Calculated properties

When AgBr (Fm-3m) is measured, the band gap is 2.5 eV (powder, UV-vis diffuse reflectance). At the DSH level, rock-salt silver bromide (Fm$\bar{3}$m) shows a calculated band gap of 2.9 eV. At the DFT-PBEsol level, ordered Mg$_2$PtSn$_{0.5}$Ge$_{0.5}$ (P$\bar{6}$m2) (remark: without LO-TO splitting) shows a highest Γ-point phonon frequency of 318 1/cm. At the DFT-HSE06 level, WMoRh2 (Cmmm) (remark: doubtful) shows a ⟨v$_F$⟩ of 7.157 10⁵ m/s. When BP (F-43m) is measured, the smallest direct gap is 4.25 eV (film, photo- and electroreflectance). According to SOGGA11, wurtzite boron phosphide (P6$_3$mc) (-1.2% uniaxial strain along [0001]) has a calculated lowest direct bandgap of 2.755 eV. According to r²SCAN+rVV10, CoNi3In4 (Im-3m) has a net magnetic moment μ of 0.2 μB per atom. According to DFT-r2SCAN, Rh$_4$TiAl$_5$ (P4/mmm) (on the lattice of Rh4CuAl5) has an average DOS within approximately ±0.2 eV of the Fermi level of 0.278 states/eV per atom. According to DFT-PBEsol, RbPbTlBr$_6$ (P312) (+0.75% biaxial strain in the (11-20) plane) has a mean atomic volume of 40 Å3/atom. According to M06-SX, K$_2$FeGeTe$_4$ (I$\bar{4}$2m) (+1% uniaxial strain along [001]) (remark: doubtful: the cell isn't fully relaxed) has a calculated band gap of 1.2 eV.